Calculated properties

1. Ti3GeC2 (space group P6_3/mmc): optB86b-vdW elastic stiffness c33 339 GPa, elastic stiffness c44 139 GPa, elastic stiffness c66 135 GPa
2. NaCl-type lanthanum monosulfide: vdW-DF3-opt2 (remark: the same as its TO mode, since it is a metal in this method) ω_LO(Γ) 266 cm⁻¹
3. Ni3P (space group I-4): BLYP lattice constant a 9.135 Å, c-axis length 4.454 Å; vs experiment: a = 8.95, c = 4.39 Å (Ni3P type)
4. orthorhombic palladium disulfide: r2SCAN+D4 formation energy from the elements -0.37 eV/atom; vs experiment: formation enthalpy -78 kJ/mol (give or take 0.044, at 298 K)